{"formula": "Hf3Pd4Ge4", "sg": "#71", "xc": "the Boltzmann equation for a metal (r2SCAN, scaled by Ziman's formula, with PBEsol's spin-orbit correction)", "electrical resistivity due to phonon scattering at 77 K in the Ziman approximation, using r2SCAN with any correction for spin-orbit interaction [micro-ohm cm]": 12.86}
{"formula": "AgInTeSe", "sg": "#24", "case": "temperature: 300, bands: hse06, carriers: electrons, doping: 19", "xc": "AMSET without the carriers' screening of phonons (r2SCAN's bands fitted to HSE06's, with spin-orbit coupling)", "μn at 300 K from AMSET [cm² V⁻¹ s⁻¹]": 994, "electron mobility μe at 300 K along the second-highest-mobility axis (AMSET) [cm² V⁻¹ s⁻¹]": 997, "ratio of POP to total scattering rate for electrons in the pristine crystal at T = 300 K [%]": 95, "inverse electron lifetime due to polar phonons in the impurity-free crystal at 300 K [per ps]": 17.1, "μe (n = 10¹⁹ cm⁻³, 300 K, AMSET) [cm² V⁻¹ s⁻¹]": 425, "AMSET n-type conductivity at 300 K for n = 10¹⁹ cm⁻³ [S/cm]": 682}
{"formula": "ZnInAsSe", "sg": "Pmn21", "case": "temperature: 300, mass of: In, mass: 65.4", "xc": "Boltzmann equation in the hybrid HSE06, with In's mass set to 65.4", "κC/(κP + κC) at T = 300 K (phonon BTE, HSE06, mass substitution on one element) [%]": 0.84, "4ph share of the total scattering rate of heat-carrying phonons at 300 K (HSE06 phonon BTE, mass substitution on one element) [%]": 12.3, "Λ50% of κL accumulation (300 K, BTE, HSE06, one element's mass changed) [nm]": 134.1, "κL along a at 300 K (HSE06 BTE, one element's mass changed) [W m⁻¹ K⁻¹]": 11.19, "lattice thermal conductivity along the b axis at 300 K from the Boltzmann transport equation in HSE06 with the atomic mass of one element changed [W m⁻¹ K⁻¹]": 11.90, "lattice thermal conductivity along the c axis at 300 K (BTE, HSE06) with the atomic mass of one element altered [W m⁻¹ K⁻¹]": 10.71}
{"formula": "Cd3Ti2O7", "sg": "#36", "xc": "HSE06", "calculated bandgap energy [eV]": 3.6}
{"formula": "Sc5Se8", "sg": "#12", "xc": "r2SCAN+rVV10", "V/N [Å³/atom]": 24}
{"formula": "ordered Hg0.25Cd0.75Se", "sg": "#215", "xc": "r2SCAN+rVV10", "calculated bandgap energy [eV]": 0.5}
{"formula": "Ta8Fe", "sg": "#139", "xc": "r2SCAN", "remark": "the magnetic order is undecided", "magnetic moment [μB per atom]": 0.0}
{"formula": "CaPdBN", "sg": "#129", "xc": "r2SCAN", "magnetic moment [μB per atom]": 0.0}
{"formula": "corundum-type In2O3", "sg": "#167", "case": "carriers: holes, level: amset-hse06, length: 16, thickness: 5, oxide: 1, gates: 2, supply: 0.7, off: -8", "xc": "HSE06", "inverse subthreshold slope of the p-channel FET [mV per decade]": 74, "p-MOSFET drain-induced barrier lowering [mV/V]": 70, "μp along the channel [cm² V⁻¹ s⁻¹]": 11.8, "polar optical phonon scattering rate of holes in the channel [per ps]": 47.2}
{"formula": "ScSi", "sg": "#62", "xc": "r2SCAN", "magnetic moment [μB per atom]": 0.0}
{"formula": "Bi4Zn3Ni3O16", "sg": "#14", "xc": "r2SCAN+U", "calculated bandgap energy [eV]": 0.0}
{"formula": "ZnMnAl4S8", "sg": "#81", "xc": "r2SCAN+rVV10", "formation energy from the elements [eV/atom]": -1.2}
{"formula": "L21 Cu2MnIn", "measured": "saturation moment per atom = 1 μB", "xc": "r2SCAN", "magnetic moment [μB per atom]": 1.0}
{"formula": "Sr4Sn3O10", "sg": "#139", "xc": "r2SCAN+rVV10", "mass density [g/cm3]": 6.11, "energy above the lowest-energy combination of other phases [meV/atom]": 19, "cohesive energy of the solid [eV/atom]": 5.35}
{"formula": "ordered Mg0.8Cd0.2Se", "sg": "#82", "xc": "r2SCAN", "mass density [g/cm3]": 3.75, "energy above the lowest-energy combination of other phases [meV/atom]": 5, "cohesive energy of the solid [eV/atom]": 3.38}
{"formula": "CsYZnTe3", "sg": "#63", "xc": "r2SCAN+rVV10", "remark": "without LO-TO splitting", "top zone-centre optical mode [1/cm]": 198}
{"formula": "La3ScO6", "sg": "Ia-3", "case": "temperature: 300, grain: 20", "xc": "r2SCAN", "maximum directional lattice thermal conductivity at 300 K from the Boltzmann transport equation with r2SCAN [W m⁻¹ K⁻¹]": 2.62, "Tr(κL)/3 of the isotopically pure material at 300 K (BTE, r2SCAN functional) [W m⁻¹ K⁻¹]": 2.62, "four-phonon scattering fraction for heat-carrying modes at 300 K from the Boltzmann transport equation with r2SCAN [%]": 3.6, "phonon mean free path at which the normalized cumulative κL reaches 0.5 (BTE with r2SCAN, T = 300 K) [nm]": 28.7, "BTE-calculated LTC along the a axis at 300 K using r2SCAN [W m⁻¹ K⁻¹]": 2.62, "lattice contribution to the thermal conductivity along b at 300 K (Boltzmann transport, r2SCAN meta-GGA) [W m⁻¹ K⁻¹]": 2.62}
{"formula": "LaY3Sc4O12", "sg": "#6", "xc": "r2SCAN", "G [GPa]": 87, "E-modulus [GPa]": 225}
{"formula": "Ba8In8O19", "sg": "Cm", "xc": "PBE0", "remark": "without LO-TO splitting", "top zone-centre optical mode [1/cm]": 654}
{"formula": "Zr5In4", "sg": "P63/mcm", "xc": "PBEsol", "V/N [Å³/atom]": 22}
{"formula": "chalcostibite CuSbS2", "measured": "bulk modulus = 49 GPa (single crystal, synchrotron single-crystal XRD in neon)", "xc": "r2SCAN+rVV10", "B0 [GPa]": 56}
{"formula": "Pb15TiO17", "sg": "Pmm2", "xc": "r2SCAN+rVV10", "mass density [g/cm3]": 9.25, "energy above the lowest-energy combination of other phases [meV/atom]": 5, "cohesive energy of the solid [eV/atom]": 4.49}
{"formula": "Sr5Nb4O15", "sg": "#165", "measured": "band gap = 4.04 eV (powder, diffuse reflectance onset)", "xc": "HSE06", "calculated smallest direct gap [eV]": 4.43, "calculated electronic band gap Eg with SOC included [eV]": 4.39}
{"formula": "RbTbZnTe3 (011)", "sg": "#63", "xc": "r2SCAN+rVV10", "surface energy per unit area [J m⁻²]": 0.4}